We ran vdW-DF-cx on TaTe5 in Cmcm and found that its ρ is 7.61 g/cm^3, its E_hull (compound itself excluded from the hull) is 52 meV/atom and its density of states at the Fermi level is 0.49 per eV per atom.
We ran r²SCAN on Na₃F₂ in R-3m and found that its volume is 16.3 Å³ per atom.
We ran r²SCAN on Sr₃Pd₂S in Cmmm and found that its ρ is 5.04 g/cm^3, its E_coh is 3.92 eV atom⁻¹ and its density of states at the Fermi level is 0.198 per eV per atom.
When CsBaVO₄ in P2₁2₁2₁ is calculated with HSE06, the theoretical direct band gap is 5.64 eV and the theoretical band-gap energy (incl. SOC) is 5.64 eV.
When RbAgIn2Te4 in C2/c is calculated with r²SCAN, the bulk modulus B is 23 GPa.
We ran HSE06+D3 on ZrCl2 in P63/mmc and found that its theoretical direct band gap is 2.04 eV, its ρ is 4.41 g/cm^3 and its E_hull (compound itself excluded from the hull) is -110 meV/atom.
When Zn₂GaAl in P4/mmm is calculated with r²SCAN, the current spin polarisation (positive for majority spin) is 0.00 %, the lowest plasma frequency ωp along any direction is 11.27 eV, the largest plasma energy ħω_p along any direction is 11.88 eV, the resistivity–mean free path product is 6.2 10⁻¹⁶ Ω m², the (ρλ)_min (best transport axis) is 6.0 10⁻¹⁶ Ω m² and the resistivity–mean free path product along the least favorable axis is 6.6 10⁻¹⁶ Ω m².
We ran r²SCAN+U on Al₆W₃O₁₆ in P-1 and found that its volume is 10.2 Å³ per atom.
We ran r²SCAN on spinel ZnSc₂S₄ and found that its modulus of rigidity (G) is 37 GPa and its modulus of elasticity in tension is 97 GPa.
When La₂B₈O₁₅ in P2/c is calculated with r²SCAN, the bulk modulus B is 189 GPa.
When cuprite dicopper oxide is calculated with r²SCAN, the modulus of rigidity (G) is 8 GPa and the modulus of elasticity in tension is 22 GPa. In experiments on it, the shear modulus is 10.35 GPa (Cu2O type, Hill average from single-crystal elastic constants, ultrasonic pulse) and the Young's modulus is 30.12 GPa.
We ran r²SCAN on Sc₈AsSe₇ in Fm-3m and found that its volume is 20.4 Å³ per atom.